With DFT (LDA), we obtain for GeLaYO4 (space group I4mm) a calculated lowest direct bandgap of 0.259 eV.

With DFT-PBEsol, we obtain for tetragonal Hf2GeSiO8 (space group I-4) a lattice parameter a of 4.779 Å, a c lattice constant of 10.40 Å, a density ρ of 8.185 g/cm³, a mean nearest-neighbour (NN) spacing of 1.786 Å, a shortest Hf–neighbor distance in the first coordination shell of 2.090 Å and a distance from Hf to its farthest first-shell neighbor of 2.275 Å.

With vdW-DF-cx, we obtain for tetragonal La2Ag4TlCd (space group P4/mmm) ([001]–[110] shear strain: +3.6%) a N(E) within ~0.2 eV of EF of 0.678 states/eV per atom.

With GW (G0W0@PBE), we obtain for hexagonal WMoTe4 (space group P-6m2) a calculated band gap of 1.05 eV.

Calculations on cubic perovskite SrNbO3 with PET-OMat-S (machine-learned potential) yield an atomic volume of 13.7 A^3/atom. In experiments on SrNbO3 (Pnma), the volume is 13.07 Å³/atom (diffraction).

With DFT-PBEsol, we obtain for rhombohedral In2NAs (space group R3m) an atomic volume of 21.2 A^3/atom.

With DFT-r2SCAN, we obtain for orthorhombic HgNi2P2O8 (space group Fddd) a net magnetic moment μ of 0.00 μB per atom.

Calculations on rutile tin(IV) oxide with AM05 yield a frequency of the lowest Γ-point optical mode (negative values denote imaginary frequencies) of 61.47 1/cm.

With DFT-PBEsol, we obtain for tetragonal K2CaZnF6 (space group P4/mmm) an atomic volume of 15.3 A^3/atom.

Calculations on orthorhombic SbBiCl4I4 (space group Pmmm) with PBE+D3(BJ) yield a density ρ of 4.926 g/cm³, a mean nearest-neighbour (NN) spacing of 2.736 Å, a lattice parameter a of 4.163 Å, a lattice constant b of 8.875 Å, a c lattice constant of 8.942 Å and an average of the 2 shortest interatomic distances from the Bi site of 2.677 Å.

Calculations on TaPdGe (space group P4/nmm) with DFT-r2SCAN yield a formation enthalpy of -0.20 eV per atom.

With DFT (LDA), we obtain for GaAlSb2 (space group R3m) a calculated band gap of 0.17 eV.

With DFT-PBEsol, we obtain for hexagonal ScAl3C3 (space group P6_3/mmc) (+2.25% (0001) biaxial strain, out-of-plane dimension fixed) a frequency of the lowest Γ-point optical mode (negative values denote imaginary frequencies) of -28.25 1/cm.

With DFT-PBEsol, we obtain for trigonal lithium strontium orthosilicate (space group P3_121) (pressure: 10 GPa) a volume change of -8.306 %.

With DFT-PBE, we obtain for tetragonal vanadium(II) oxide (space group I4/mmm) (pressure: 4 GPa) a net magnetic moment μ of 0.00 μB per atom.

Calculations on orthorhombic Ga2AlSb3 (space group Imm2) (pressure: 4.5 GPa) with PET-MAD-S 1.6+D3(BJ) (machine-learned potential) yield a frequency of the lowest Γ-point optical mode (negative values denote imaginary frequencies) of 51.00 1/cm.

Calculations on CsCl-type AgLi (space group Pm-3m) with DFT-PBE yield an atomic volume of 16.0 A^3/atom. Experimentally, it has a volume of 15.90 Å³/atom (diffraction).

With PET-OMat-S (machine-learned potential), we obtain for orthorhombic Fe3Ni4Hg (space group Pmmm) ((001) biaxial strain, ε = -0.8%) an atomic volume of 12.3 A^3/atom.

Calculations on 2H-carborundum ((0001) biaxial strain, ε = +2%) with EDIP (force field) yield an E(ε) − E(0) of 12.81 meV per atom and an average in-plane normal stress (+ tensile, − compressive) of 9.624 GPa.

With MACE-MPA-0 (machine-learned potential), we obtain for rhombohedral Mg8ZnCdO10 (space group R-3m) an atomic volume of 10.1 A^3/atom.

Calculations on KLaTi2O6 (space group Amm2) (+2% biaxial strain in the (001) plane) with PET-MAD-S 1.6 (machine-learned potential) yield an atomic volume of 12.2 A^3/atom.

Calculations on rhombohedral In3AlO6 (space group R3) with DFT (LDA) yield a frequency of the lowest Γ-point optical mode (negative values denote imaginary frequencies) of 138.5 1/cm, a mean electronic dielectric constant ε∞ of 4.465, a n∞ (orientational average) of 2.113 and an optical birefringence (extraordinary minus ordinary) of -0.059.

Calculations on rhombohedral SnGe9 (space group R3m) (-1.2% uniaxial strain parallel to [1-100]) with DFT-PBEsol yield a c lattice constant of 50.15 Å, a density ρ of 5.371 g/cm³, a mean nearest-neighbour (NN) spacing of 2.470 Å, a shortest Ge–neighbor distance in the first coordination shell of 2.446 Å and a distance from Ge to its farthest first-shell neighbor of 2.640 Å.

Calculations on CsSrBr3 (space group Pnma) with DFT-PBE (remark: doubtful) yield a harmonic mean of the directional hole effective masses of 6.107 mₑ.

With MACE-MPA-0 (machine-learned potential), we obtain for orthorhombic ZrTiGe2S8 (space group Immm) an atomic volume of 20.6 A^3/atom.

With GLLB-SC, we obtain for cubic tritin tetranitride (space group I-43d) a calculated band gap of 1.13 eV. In the lab, Sn3N4 (γ, spinel, Fd-3m) shows a band gap of 1.55 eV.

With TPSS, we obtain for orthorhombic Au3Ag2In2Sn2 (space group Imm2) ((100) biaxial strain, ε = -1.5%) a N(E) within ~0.2 eV of EF of 0.357 states/eV per atom.

Calculations on monoclinic ScInN2 (space group C2) with LAK (remark: doubtful: it includes the strain energy of another functional's geometry) yield a formation enthalpy of -0.99 eV per atom.

Calculations on monoclinic InAl2AsBi2 (space group Cm) (cell parameters taken from InAl2AsSb2) with DFT-PBEsol yield a frequency of the lowest Γ-point optical mode (negative values denote imaginary frequencies) of 17.16 1/cm.

Calculations on tetragonal hafnium germanate (space group I-4m2) with DFT-PBEsol yield a harmonic mean of the directional hole effective masses of 3.937 mₑ.

With PET-OMat-S (machine-learned potential), we obtain for rhombohedral TaNbCo4 (space group R-3m) a VRH shear modulus G of 114.7 GPa, a VRH-averaged elastic modulus E of 291.1 GPa, an elastic stiffness coefficient c11 of 370.9 GPa, an elastic stiffness coefficient c12 of 134.9 GPa, an elastic stiffness coefficient c13 of 123.9 GPa and an elastic stiffness coefficient c33 of 382.3 GPa.

Calculations on SmLaSb2Te2 (space group P4mm) with PET-OMat-S (machine-learned potential) yield an elastic stiffness coefficient c44 of 3.98 GPa and a νH of 0.367.